| Formula | Space group | System | Functional | Electron band mass [mₑ] | experiment |
|---|---|---|---|---|---|
| zinc-blende CdSe | F-43m | +0.8% biaxial strain in the (111) plane | rSCAN | 0.09 | CdSe (F-43m): electron mass = 0.119 m_e (film, doped, 10.5 nm, 4.2 K, cyclotron resonance) |